Within HSEsol, Ti2RuFeO6 [Cm] is found to have a largest spin moment on one atom of 3.657 μB.
Nb2TiN3 [Immm] (-3% isotropic strain within the (100) plane) was studied in r²SCAN, where its density of states within about 0.2 eV of the Fermi level equals 0.422 states/eV per atom, its energy relative to the unstrained cell equals 35.87 meV/atom and its mean in-plane stress, positive in tension equals -19.28 GPa.
Within r²SCAN, AgNi3Sn3 [Cm] is found to have a density of states within about 0.2 eV of the Fermi level of 0.430 states/eV per atom.
ordered Hf2Fe2CuRhAl0.5In1.5 [Fmm2] (-0.5% isotropic strain within the (001) plane) was studied in r²SCAN, where its density of states within about 0.4 eV of the Fermi level equals 0.635 states/eV per atom, its spin polarisation near the Fermi level equals -9.32 % and its largest spin moment on one atom equals 2.147 μB.
Within r²SCAN, SrBi2O6 [P-31m] (+3% uniaxial strain along [11-20], other dimensions held) is found to have a median energy of the optical transitions of 7.180 eV, an energy relative to the unstrained cell of 7.302 meV/atom and a uniaxial stress, positive in tension of 5.123 GPa.
Sc3AsSeS [Imm2] was studied in MS-B86bl, where its theoretical band gap equals 0.00 eV.
ordered HgGe0.5Si0.5As2 [P1] was studied in BEEF-vdW, where its density of states within about 0.4 eV of the Fermi level equals 0.237 states/eV per atom.
Pd7Ni [Fm-3m] (AFM, alternating (001) planes) was studied in GGA-PBEsol (remark: doubtful), where its net moment equals 0.00 μB/atom.
Pb2SnZnSe4 [Pm] was studied in GGA-PBEsol, where its mean electron mass equals 0.44 m_e.
ordered BaIr2In1.5Ga0.5 [P-4m2] was studied in GGA-PBEsol, where its density equals 10.87 g/cm³, its mean distance to the nearest neighbour equals 2.796 Å, its lattice constant a equals 4.569 Å, its lattice constant c equals 10.67 Å and its mean distance from the Ir site to its first shell of neighbours equals 2.645 Å.
Ba2InO3F [P4/nmm] was studied in GGA-PBEsol, where its theoretical band gap equals 2.20 eV. As measured, it has a band gap of 4.28 eV (powder, diffuse reflectance).
Within optB88-vdW, HfSnSe4 [P-3m1] (+2% isotropic strain within the (0001) plane) is found to have an energy relative to the unstrained cell of 7.997 meV/atom and a mean in-plane stress, positive in tension of 2.327 GPa.
SrSnO3 [Imma] (uniaxial [010] strain of +2.4%) was studied in r²SCAN (remark: doubtful), where its hole mass (harmonic mean over directions) equals 1.690 m_e.
Within MACE-MPA-0 (machine-learned potential), Ti2Cu4Ni2B [I4/mmm] is found to have an energy of formation of -0.03 eV/atom.
La2Ni3MnSi4 [P-4m2] was studied in r²SCAN, where its density of states within about 0.2 eV of the Fermi level equals 0.512 states/eV per atom, its spin polarisation near the Fermi level equals 7.45 %, its shear modulus (Hill average) equals 64.36 GPa, its Young's modulus (Hill average) equals 162.7 GPa, its elastic constant C11 equals 201.8 GPa and its elastic constant C12 equals 55.15 GPa.
Within r2SCAN+D3(BJ), HfTe5 [Cmcm] (uniaxial [001] strain of +3%) (remark: doubtful) is found to have a lattice constant b of 14.70 Å. Experimentally, HfTe5 (Cmcm) has a = 3.974, b = 14.492, c = 13.73 Å (diffraction, on the paper's own axes).